Calculated properties

Q: What does r2SCAN+rVV10 give for MoPt2-type Ni2V (+1% uniaxial strain along [001])?
A: The volume is 11 Å³/atom.
When unstrained Ni2V (Immm) is measured, the volume is 11.57 Å³/atom (diffraction).

Q: What does LDA give for Y2CdSiO6 [R-3, #148]?
A: The calculated smallest valence-to-conduction band gap at the same k-point is 3.958 eV.

Task: estimate the r²SCAN result for Pt4NiAl3 [I4/mmm, #139].
Answer: D_calc 13.74 g/cm^3, average nearest-neighbor distance 2.655 Å, lattice parameter a 5.613 Å, c-axis lattice parameter 7.056 Å, mean nearest-neighbour (NN) distance of nickel for a coordination number of 12 2.706 Å and mean nearest-neighbour (NN) distance of aluminum for a coordination number of 12 2.706 Å

Q: What does HSE06 give for FePd4Au [Pmmm]?
A: The net spin moment is 0.7 μB per atom.

Task: estimate the r²SCAN result for CaLaZnIn [F-43m].
Answer: mean density of states in a window of roughly ±0.2 eV centred on EF 0.451 states/eV per atom, average band velocity magnitude at EF 4.859 10⁵ m/s, direction-averaged ωp 3.361 eV and direction-averaged resistivity scaling figure of merit (ρ0λ) 26.73 10⁻¹⁶ Ω m²

Q: What does LDA give for Cu2ZnI4 [P-42m]?
A: The average high-frequency dielectric constant is 6.068 and the long-wavelength refractive index n∞ averaged over polarisation directions is 2.463.

Q: What does WC give for SiGe [I2_13, #199] (on the lattice of SiSn)?
A: The mean density of states in a window of roughly ±0.4 eV centred on EF is 0.203 states/eV per atom.

Q: What does PBEsol give for GaPt2Zr2Sb [I-42d, #122] (remark: doubtful)?
A: The electron effective mass m* is 0.95 m_e.

Q: What does evGW0@r2SCAN give for Ca2AgO6I [R3] (+1.5% uniaxial strain along [1-100])?
A: The calculated band gap is 3.7 eV.

Task: estimate the rVV10 result for Bi2GaInS2 [Cm, #8].
Answer: Voigt–Reuss–Hill shear modulus 10.41 GPa, Young's modulus (Voigt–Reuss–Hill average) 26.89 GPa and Hill-averaged Poisson ratio 0.292

Q: What does HSE06+D3 give for S [P3221] (+0.75% uniaxial strain along [0001])?
A: The calculated smallest valence-to-conduction band gap at the same k-point is 3.550 eV, the strain-induced change in total energy is 0.542 meV atom⁻¹ and the uniaxial stress σ (positive in tension) is 0.997 GPa.

Task: estimate the PBEsol result for Mg3BeSeTe3 [P3m1, #156].
Answer: c13 28.79 GPa, c33 82.15 GPa, c44 11.66 GPa, Hill-averaged Poisson ratio 0.342, longitudinal acoustic velocity (polycrystalline average) 3.971 km/s and shear sound speed (polycrystalline) 1.947 km/s